DFT results

MgBe4SSe4 (Imm2, No. 44)
functional: PET-MAD-S 1.6 (machine-learned potential)
Hill-averaged shear modulus G_H: 43.54 GPa
isotropic Young's modulus in the Voigt–Reuss–Hill (VRH) scheme: 108.8 GPa
Poisson's ratio from the Hill-averaged bulk and shear moduli: 0.249
longitudinal sound speed in the polycrystalline material: 5.921 km s⁻¹
polycrystalline transverse sound velocity: 3.421 km s⁻¹
Debye temperature from elastic constants: 429.7 K

simple cubic bismuth
functional: PET-MAD-S 1.6 (machine-learned potential)
Hill-averaged shear modulus G_H: 23.25 GPa
isotropic Young's modulus in the Voigt–Reuss–Hill (VRH) scheme: 59.81 GPa
elastic tensor component C11: 119.5 GPa
elastic tensor component C12: 10.27 GPa
elastic tensor component C44: 12.00 GPa
Poisson's ratio from the Hill-averaged bulk and shear moduli: 0.286
experiment: Bi (R-3m): Young's modulus 31.7 GPa (in tension), Poisson's ratio 0.33 (polycrystal, 295 K); Bi (rhombohedral, R-3m): shear modulus 12.411 GPa

rock-salt GaN (Fm-3m)
functional: PBEsol
Hill-averaged shear modulus G_H: 153.5 GPa
isotropic Young's modulus in the Voigt–Reuss–Hill (VRH) scheme: 377.2 GPa
elastic tensor component C11: 354.9 GPa
elastic tensor component C12: 170.0 GPa
elastic tensor component C44: 215.7 GPa
experiment: GaN (P63mc): Young's modulus 294 GPa; GaN (hexagonal, P63mc): shear modulus 121 GPa (Voigt average of measured single-crystal stiffnesses)

LaBiFe2O6 (R3, No. 146)
functional: CHGNet 0.3.0 (machine-learned potential)
Hill-averaged shear modulus G_H: 40.85 GPa
isotropic Young's modulus in the Voigt–Reuss–Hill (VRH) scheme: 106.4 GPa
elastic tensor component C11: 175.6 GPa
elastic tensor component C12: 95.70 GPa
elastic tensor component C13: 52.36 GPa
elastic tensor component C33: 105.2 GPa

ScLuF6 (P2/m, No. 10)
functional: PET-MAD-S 1.6 (machine-learned potential)
Hill-averaged shear modulus G_H: 43.29 GPa
isotropic Young's modulus in the Voigt–Reuss–Hill (VRH) scheme: 112.8 GPa
Poisson's ratio from the Hill-averaged bulk and shear moduli: 0.303
longitudinal sound speed in the polycrystalline material: 5.324 km s⁻¹
polycrystalline transverse sound velocity: 2.832 km s⁻¹
Debye temperature from elastic constants: 402.3 K

Hf3Mo2N5 (R-3m, No. 166)
functional: PET-OMat-S (machine-learned potential)
Hill-averaged shear modulus G_H: 91.37 GPa
isotropic Young's modulus in the Voigt–Reuss–Hill (VRH) scheme: 246.2 GPa
elastic tensor component C11: 382.6 GPa
elastic tensor component C12: 262.3 GPa
elastic tensor component C13: 169.9 GPa
elastic tensor component C33: 445.7 GPa

TaWCN (R3m, No. 160)
functional: PET-MAD-S 1.6 (machine-learned potential)
Hill-averaged shear modulus G_H: 91.86 GPa
isotropic Young's modulus in the Voigt–Reuss–Hill (VRH) scheme: 249.0 GPa
elastic tensor component C11: 416.8 GPa
elastic tensor component C12: 226.3 GPa
elastic tensor component C13: 217.3 GPa
elastic tensor component C33: 422.3 GPa

Pd3AuCu4 (Pmm2, No. 25)
functional: PET-OMat-S (machine-learned potential)
Hill-averaged shear modulus G_H: 46.24 GPa
isotropic Young's modulus in the Voigt–Reuss–Hill (VRH) scheme: 125.8 GPa
Poisson's ratio from the Hill-averaged bulk and shear moduli: 0.361
longitudinal sound speed in the polycrystalline material: 4.312 km s⁻¹
polycrystalline transverse sound velocity: 2.011 km s⁻¹
Debye temperature from elastic constants: 279.8 K

ScRh6C2Te2 (Pm)
functional: PET-OMAD-S (machine-learned potential)
Hill-averaged shear modulus G_H: 30.17 GPa
isotropic Young's modulus in the Voigt–Reuss–Hill (VRH) scheme: 84.42 GPa
Poisson's ratio from the Hill-averaged bulk and shear moduli: 0.399
longitudinal sound speed in the polycrystalline material: 4.376 km s⁻¹
polycrystalline transverse sound velocity: 1.792 km s⁻¹
Debye temperature from elastic constants: 244.2 K

ZrGeN2 (P4/mmm)
functional: MACE-MPA-0 (machine-learned potential)
Hill-averaged shear modulus G_H: 48.85 GPa
isotropic Young's modulus in the Voigt–Reuss–Hill (VRH) scheme: 132.3 GPa
elastic tensor component C11: 302.8 GPa
elastic tensor component C12: 95.86 GPa
elastic tensor component C13: 86.15 GPa
elastic tensor component C33: 232.6 GPa

VCoNiSi6 (I4mm, No. 107)
functional: MACE-MPA-0 (machine-learned potential)
Hill-averaged shear modulus G_H: 56.16 GPa
isotropic Young's modulus in the Voigt–Reuss–Hill (VRH) scheme: 148.9 GPa
elastic tensor component C11: 200.3 GPa
elastic tensor component C12: 93.53 GPa
elastic tensor component C13: 125.5 GPa
elastic tensor component C33: 199.4 GPa

rock-salt ScN (Fm-3m)
functional: MS2
Hill-averaged shear modulus G_H: 173.2 GPa
isotropic Young's modulus in the Voigt–Reuss–Hill (VRH) scheme: 411.8 GPa
elastic tensor component C11: 457.6 GPa
elastic tensor component C12: 101.8 GPa
elastic tensor component C44: 170.2 GPa

ordered Ta0.25Nb0.75N (P3m1, No. 156)
functional: PET-OMAD-S (machine-learned potential)
Hill-averaged shear modulus G_H: 29.24 GPa
isotropic Young's modulus in the Voigt–Reuss–Hill (VRH) scheme: 84.29 GPa
elastic tensor component C11: 238.9 GPa
elastic tensor component C12: 209.9 GPa
elastic tensor component C13: 232.6 GPa
elastic tensor component C33: 486.6 GPa

ordered SnTe0.75Se0.25 (R3m, No. 160)
functional: PBEsol
Hill-averaged shear modulus G_H: 23.85 GPa
isotropic Young's modulus in the Voigt–Reuss–Hill (VRH) scheme: 59.55 GPa
elastic tensor component C11: 73.93 GPa
elastic tensor component C12: 18.63 GPa
elastic tensor component C13: 30.28 GPa
elastic tensor component C33: 50.90 GPa

NaAlSi2N4 (I-4, No. 82)
functional: PET-OMAD-S+D3(BJ) (machine-learned potential)
Hill-averaged shear modulus G_H: 76.96 GPa
isotropic Young's modulus in the Voigt–Reuss–Hill (VRH) scheme: 203.4 GPa
elastic tensor component C11: 316.4 GPa
elastic tensor component C12: 124.9 GPa
elastic tensor component C13: 171.0 GPa
elastic tensor component C33: 190.4 GPa

ZnHgSeTe (P3m1)
functional: PBE
remark: doubtful
Hill-averaged shear modulus G_H: 16.29 GPa
isotropic Young's modulus in the Voigt–Reuss–Hill (VRH) scheme: 43.33 GPa
elastic tensor component C11: 63.89 GPa
elastic tensor component C12: 34.24 GPa
elastic tensor component C13: 26.07 GPa
elastic tensor component C33: 82.01 GPa